First-principles data

Crystal; Space group; Method; Remark; Result; expt.
MoCoP; P4/nmm, no. 129; r2SCAN; -; net spin moment 0.01 μ_B/atom; -
NH3OF4; R3, no. 146; BSE on r²SCAN; -; "linear dichroism in N K-edge XAS 26.185 Mb; BSE depth of the lowest-energy N K-edge XAS peak below the CBM 8.9 eV"; -
GeSi2; Cmc2_1, no. 36; HSE06; -; cell volume per atom 20.9 Å3/atom; -
Na4BaTe2; R-3m, no. 166; r²SCAN+rVV10; -; "width of the transparency window above the lowest plasmon 1.44 eV; width of the energy window where the principal components of Re ε differ in sign 0.93 eV; chroma C* 14; L* colour parameter 52; CIELAB red–green component -7; colour coordinate b* -12"; -
AlB2-type yttrium diboride; -; r2SCAN; -; ρ(300 K) 14.6 μΩ cm; resistivity 39 μΩ cm (300 K)
LiRhBeGe; F-43m; anisotropic Eliashberg theory in PBEsol; -; T_c (aniso. Eliashberg) 10.6 K; -
Ba2N; R-3m; PBEsol; -; cell volume per atom 33.3 Å3/atom; volume 35.03 Å³/atom (293 K, diffraction)
3R-molybdenum diselenide; -; r²SCAN+rVV10; without LO-TO splitting; maximum zone-center phonon frequency (no LO-TO splitting) 352 1/cm; MoSe2 (2H, P63/mmc): highest zone-centre phonon 353 cm⁻¹ (few layers, film, 2 layers, 300 K, confocal Raman)